## HfMgAs2, (11-20) surface slab, ca. 8 Å thick, in the ordered crystal's own setting, outermost As sites occupied by Sb
TASK results
DOS near EF (about ±0.2 eV): 0.144 states/eV per atom

## wurtzite HgSe (P63mc)
Stillinger-Weber (force field) results
single-crystal elastic constant C44: 17.02 GPa
VRH Poisson's ratio: 0.337
longitudinal wave velocity of the polycrystalline aggregate: 3.050 km s⁻¹
transverse wave speed cT in a polycrystalline solid: 1.511 km s⁻¹
elastic-constant Debye temperature TD: 166.0 K
expt.: HgSe (F-43m): Poisson's ratio 0.361 (isotropic average of measured elastic constants); HgSe (zincblende, F-43m): Debye temperature 151 K (from elastic constants, low-temperature limit)

## GaInNb4C2 (P-6m2), neutral C-site vacancy, 32 atoms/cell
DFT-PBEsol results
DOS near EF (about ±0.4 eV): 0.493 states/eV per atom

## InRu2Ta (P4/mmm)
PBEsol+DMFT results
largest lasting magnetic moment of any d shell in the paramagnetic regime: 0.058 Bohr magnetons
largest instantaneous d-electron local moment: 1.470 Bohr magnetons

## Cu3AsS4 (Pmn21), Hg substituting for Cu (site 1 of 2), 1 in 12
DFT (r2SCAN) results
substitutional energy: 1.2 eV

## Pd3Te8 (R-3), neutral antisite Pd on the Te sublattice (4-fold site), 33 atoms/cell
r2SCAN+SOC results
DOS near EF (about ±0.4 eV): 0.533 states/eV per atom

## (110)-oriented W5Ta surface (C2/m), film 12.0 angstroms in thickness
hybrid DFT (HSE06) results
calculated band gap Eg: 0.0 eV

## (001)-oriented Rh2Ta surface (I4_1/amd), film 12.0 angstroms in thickness
DFT (LDA) results
DOS near EF (about ±0.2 eV): 0.590 states/eV per atom